## double perovskite CrFeBi$_{2}$O$_{6}$
DFT-HSE06 results
calculated least direct gap: 2.65 eV
lab value: CrFeBi2O6 (alloy, R3c): band gap 2.7 eV (film, optical transmission)

## ZnAlAsTe [Pmn21]
MPB, on r²SCAN with the gap of HSE06 results
least pitch of two waveguides at 633 nm: 530 nm

## hexagonal Al [P6$_{3}$/mmc]
DFT-r2SCAN results
density: 2.81 g/cm³
energy above competing phases: 3 meV/atom
cohesive energy: 3.59 eV/atom
states at Fermi level: 0.35 per eV per atom
lab value: Al (Fm-3m): cohesive energy 330 kJ/mol (sublimation enthalpy at 298 K); Al (fcc, Fm-3m): density 2.7 g/cm³

## MoSeS [P-3m1]
r²SCAN+D4 results
calculated least direct gap: 1.62 eV

## monoclinic iron cobalt arsenide (Fe$_{3}$CoAs$_{4}$) [Pm]
DFT-r2SCAN results
energy of formation: -0.11 eV/atom

## monoclinic platinum germanide (Pt$_{5}$Ge$_{2}$) [C2/c]
DFT-r2SCAN results
bulk modulus: 193 GPa

## SrPo [Fm-3m], temperature: 300, bands: hse06, carriers: electrons, doping: 19
strained cells' levels (r²SCAN, without spin-orbit coupling) results
electrons' deformation potential: 3.2 eV

## tetragonal YLaO$_{2}$Te [I4mm], temperature: 300
DFT-r2SCAN results
lattice thermal conductivity along c at 300 K by the Boltzmann equation in r2SCAN: 2.32 W/(m K)

## Na3Ga2V3O12 [C2/c]
r²SCAN+U results
energy of formation: -2.33 eV/atom

## La4O4(SeO3)Se [P-1]
DFT-r2SCAN results
density: 5.91 g/cm³
energy above competing phases: 30 meV/atom
cohesive energy: 6.11 eV/atom

## rhombohedral FeLaO$_{3}$
DFT-HSE06 results
net moment: 0.00 μB/atom
lab value: FeLaO3 (orthorhombic perovskite, Pnma): saturation moment per atom 0.0088 μB (single crystal, in a saturating field, weak ferromagnetic moment of canted antiferromagnet, bulk)

## cubic barium titanium niobium oxide (Ba$_{2}$TiNbO$_{6}$) [Fm$\bar{3}$m], (100) face
DFT-r2SCAN results
surface energy: 1.21 J/m2

## trigonal InTl$_{3}$Sb$_{2}$Te$_{2}$Se$_{4}$(0001) slab [P3m1]
DFT-r2SCAN results
remark: may be polar
surface energy: 0.34 J/m2

## Sc3Ru4Sn [Im-3m], gap: HSE06, wavelength: 365, period: 100, width: 30, height: 150
Meep, on r²SCAN results
wire-grid extinction ratio at 365 nm: 60.7 dB
wire-grid transmittance at 365 nm: 59 %

## tetragonal rubidium copper oxide (RbCuO) [I4/mmm]
r²SCAN+U results
energy of formation: -1.12 eV/atom

## orthorhombic copper scandium oxide (CuScO$_{3}$) [Pnma], start: r²SCAN
spin-polarised G0W0@r²SCAN results
margin from the conduction edge up to the lowest empty d level by G0W0 from r2SCAN: 0.00 eV